Simulation summary

## Tl2MnCl6 (Fm-3m, #225)
LDA results
theoretical energy gap: 0.84 eV

## ScHfZr2 (001) (Pnma, #62), 19.2 Å thick
r2SCAN results
mean distance to the closest neighbouring atom: 3.112 Å
film thickness measured between the outermost atomic centers: 17.74 Å
shortest interatomic distance d_min: 3.027 Å

## IrSn (P-3m1), Y substituting for Ir, 1 in 18
optB88-vdW results
N(E) within ~0.4 eV of EF: 0.442 states/eV per atom

## Ni4CuAl5 (110) (P4/mmm, #123), 8.2 Å thick
PBEsol results
workfunction: 4.78 eV

## hexagonal TaB2
MS2 results
volume: 9.1 A^3/atom
experimental value: volume 8.98 Å³/atom (diffraction)

## NbMo3 (Fm-3m, #225)
HSE12s results
N(E) within ~0.2 eV of EF: 0.451 states/eV per atom
mean Fermi velocity ⟨vF⟩: 8.022 10⁵ m/s

## ScBi2AlO6 (P2_1/c, #14)
PBEsol results
bulk elastic modulus: 177 GPa

## ZrMoCN (P3, #143), V_Mo^0 defect (6-fold site), supercell size: 36 atoms
MS1 results
N(E) within ~0.4 eV of EF: 0.353 states/eV per atom

## ZrNbV4 (F-43m, #216), Hf_Zr defect, 1-in-4 replacement
HSE06 results
remark: doubtful: it includes the strain energy of another functional's geometry
substitution energy: -0.16 eV

## HfCoSi3 (100) (Cmmm, #65), 3.8 Å thick
HSE06 results
remark: doubtful: it includes the strain energy of another functional's geometry
E_surf: 2.01 J/m^2

## TlCdSb, (010) thin film, approximately 10 Å thick, with Na on the outermost Tl sites
HISS+SOC results
theoretical energy gap: 0.90 eV

## TiSiGe (Fdd2), (010) surface, 8.6 Å film
PBEsol results
E_surf: 1.96 J/m^2